First-principles data

formula; symmetry; case; functional; remark; result; experiment
Na₇CuGa₈Si₁₆O₄₈; C2, no. 5; -; r2SCAN; -; "density 3.97 g/cm³; energy above competing phases 15 meV/atom; cohesive energy 5.71 eV/atom"; -
KSrZnSiC₆; P-6m2, no. 187; -; r2SCAN; -; bulk modulus 88 GPa; -
Ti₂SnB₃; P-3m1, no. 164; -; r2SCAN; -; "density 5.86 g/cm³; cohesive energy 6.03 eV/atom; states at Fermi level 0.195 per eV per atom"; -
Cu₁₆HgIn₈Al₈S₃₁; P1, no. 1; -; r²SCANh; -; net magnetic moment 0.00 μB/atom; -
Ag₇Hg₄AlSn₃MoTe₈Se₈; P1, no. 1; -; r²SCAN+rVV10; -; formation energy -0.18 eV/atom; -
Cu₂BeSiS₄ (001) surface; I-42m, no. 121; slab: large; the study of adsorption in HSE06+D4 (starting from r²SCAN's structures); -; adsorption energy of CO by HSE06+D4 -0.85 eV; -
HoScOs₄ (0001) surface; P6₃mc, no. 186; -; r2SCAN; -; surface energy 2.46 J/m2; -
Y₂TeO₆ (11-21) surface; P321, no. 150; -; r2SCAN; -; surface energy 1.22 J/m2; -
Sc₅Ti₃N₈; R-3m, no. 166; -; r²SCAN+rVV10; -; bulk modulus 247 GPa; -
Sr5LaV2O7N3; P21; -; r2SCAN; -; "density 5.06 g/cm³; energy above competing phases 9 meV/atom; cohesive energy 5.73 eV/atom"; -
HfGeO4; P1; -; HSE06; -; computed band gap 5.07 eV; -
ZnMo₂O₄; C2/m, no. 12; -; r²SCAN+U; -; computed band gap 2.09 eV; -
Zr₃Au₄Sn₄; Immm, no. 71; -; r2SCAN; the magnetic order is undecided; net magnetic moment 0.04 μB/atom; -
Cu₁₆Zn₈GeSi₈Te₁₅S₁₆; P1, no. 1; -; r²SCANh; -; formation energy -0.43 eV/atom; -
GdCu16Cd7InSn7Te24S8; Cm; -; HSE06; -; computed band gap 0.69 eV; -
Na₇EuBe₈GeO₄(AsO₄)₇; C2, no. 5; -; r2SCAN; -; "density 3.61 g/cm³; energy above competing phases 20 meV/atom; cohesive energy 4.91 eV/atom"; -
NbO(AsO4); Pna21; -; r2SCAN; -; volume 15.3 Å³/atom; -
Ti2NiAg2; I4/mmm; -; r2SCAN; -; "shear modulus 43 GPa; Young's modulus 116 GPa"; -
CrTiSbO₆; Cmm2, no. 35; -; r²SCAN+U; -; "shear modulus 118 GPa; Young's modulus 300 GPa"; -
LaCuAs₂; P4/nmm, no. 129; -; r²SCAN+rVV10; -; computed band gap 0.00 eV; -
CaLuSi₂; Pmmn, no. 59; -; r2SCAN; -; formation energy -0.71 eV/atom; -
Zn₆Ti₁₃O₃₂; R3, no. 146; -; HSE06; -; formation energy -2.79 eV/atom; -
Zr₄TiAgIn₂ (110) surface; I4/mcm, no. 140; -; r2SCAN; -; surface energy 1.43 J/m2; -
Ru₃Ir; P6₃/mmc, no. 194; -; r2SCAN; -; bulk modulus 352 GPa; -
LiTl₂CeF₆; Fm-3m, no. 225; -; r²SCAN+U; -; computed least direct gap 1.31 eV; -
AgBi₂O₂(PO₄); P2₁, no. 4; (20-1)-oriented surface; r²SCAN+rVV10; -; surface energy 0.60 J/m2; -
TlS; C2/c; -; r²SCAN+rVV10; -; volume 27.2 Å³/atom; TlS (I4/mcm): volume = 25.76 Å³/atom (diffraction)
Ta₃BC₂ (010) surface; Cmcm, no. 63; -; r2SCAN; -; surface energy 1.57 J/m2; -
CdZnBe2O4; Pc; carriers: electrons; HSE06 with spin-orbit coupling where it matters, at 300 K; -; density-of-states mass of the electrons in HSE06 0.37 mₑ; -
Ti₂RuIr₂GeSi; Cc, no. 9; -; r2SCAN; -; formation energy -0.89 eV/atom; -
Sn₉As₆OS₂ (0001) surface; P31m, no. 157; -; r2SCAN; -; surface energy 0.14 J/m2; -
pyrochlore Y₂Mn₂O₇; -; -; HSE06; -; computed least direct gap 2.71 eV; -